As measured, Ge (Fd-3m) has a volume of 22.63 Å³/atom (298 K, diffraction).
Task: estimate the Tersoff (force field) result for 2H-Ge.
Answer: volume 22.6 Å³ per atom

Task: estimate the DFT (LDA) result for Bi2S2Te [I41md].
Answer: me* 0.25 m₀

Task: estimate the PET-OMat-S (machine-learned potential) result for NiPtGeSi [#6].
Answer: volume 14.6 Å³ per atom

Task: estimate the PBE+D3(BJ) result for CaMgPI [#160].
Answer: me* 0.48 m₀

Q: What does PBE+U give for BaScFe2O5 [P4/nmm]?
A: The net spin moment is 0.00 Bohr magnetons per atom.

Q: What does DFT (PBEsol) give for Sn2GeSi5 [#111]?
A: The minimum optical phonon frequency ω_min at the Γ point (imaginary modes negative) is 68.01 cm^-1.

Task: estimate the DFT (PBE) result for ZrTiO4 [#47] (+1% uniaxial deformation along [001]) (remark: doubtful).
Answer: me* 1.09 m₀

Q: What does vdW-DF-cx give for Fe3Ni4Hg [Pmmm]?
A: The density of states N(E) averaged over approximately EF ± 0.2 eV is 0.811 states/eV per atom, the spin polarization near the Fermi level is -55.40 % and the maximum site-projected spin moment is 2.830 μ_B.

Measurements on unstrained Ba2MgWO6 (Fm-3m) find a highest zone-centre phonon of 812 cm⁻¹ (powder, Raman).
Q: What does DFT (PBEsol) give for double perovskite Ba2MgWO6 (+1.6% (001) biaxial strain, out-of-plane dimension fixed) (remark: without LO-TO splitting)?
A: The highest phonon wavenumber at q = 0 (without LO–TO splitting) is 785 cm^-1.

Q: What does PET-MAD-S 1.6 (machine-learned potential) give for Ir2PtPdSi4 [Pm] (-0.8% biaxial strain in the (001) plane)?
A: The volume is 14.5 Å³ per atom.

Q: What does PBE+D3(BJ) give for Zr2TiSnS8 [#10] (+1.5% strain along [100], no Poisson relaxation)?
A: The mean NN distance is 2.516 angstrom, the smallest first-neighbour distance of titanium is 2.453 angstrom and the longest Ti–neighbour distance in the first coordination sphere is 2.487 angstrom.

Q: What does DFT (PBEsol) give for Ta3Cr3N4 [P4mm] (on the lattice of Ta3W3N4) (remark: doubtful)?
A: The computed band gap is 0.00 eV.

Task: estimate the SevenNet-0 (machine-learned potential) result for ScRuGa2 [Fm-3m].
Answer: formation energy from the elements -0.52 eV atom⁻¹

Q: What does BKS (force field) give for SiO2 [#141] (+4.5% (100) biaxial strain, out-of-plane dimension fixed)?
A: The strain energy Es is 77.72 meV atom⁻¹ and the mean in-plane stress σ∥ (positive = tensile) is 30.00 GPa.

Task: estimate the HSE03 result for KTi2TaO6 [#99] (at 15 GPa) (remark: not the ground state).
Answer: maximum site-projected spin moment 1.248 μ_B

Q: What does DFT (PBEsol) give for La2VAlO6 [#123]?
A: The density of states N(E) averaged over approximately EF ± 0.2 eV is 0.215 states/eV per atom, the spin polarization near the Fermi level is 71.08 % and the maximum site-projected spin moment is 1.112 μ_B.